Simulation summary

[GGA-PBEsol] ZrTiPd2Si2 (space group I-4): calculated band gap = 0.00 eV
[HSE] CuMoO4 (space group C2/c, #15) (remark: doubtful): calculated band gap = 2.53 eV
[rMS-RPBEl] TiTa2S2Se4 (space group P3m1, #156): calculated band gap = 0.00 eV
[PBEsol+DMFT] Co4Ni (space group Immm, #71), -1% equibiaxial strain in (100): calculated band gap = 0.00 eV
[HSE] Pb4CdSe5 (space group I4/mmm): calculated band gap = 0.83 eV
[HSE] defect chalcopyrite MnGa2Se4, uniaxially strained by +1% along [001]: calculated band gap = 2.49 eV [measured: unstrained MnGa2Se4 (defective chalcopyrite, I-4): band gap = 2.67 eV (single crystal, 0 K, temperature-dependent optical absorption)]
[DSH] MgZn2O3 (space group P3m1, #156), uniaxially strained by +2.4% along [11-20]: calculated band gap = 4.40 eV [measured: MgZn2O3 (alloy, P63mc): band gap = 3.99 eV (film, optical transmission)]
[DD-r²SCANH] C46H26Br6N8O12 (space group P-1), at 1 GPa: calculated band gap = 3.21 eV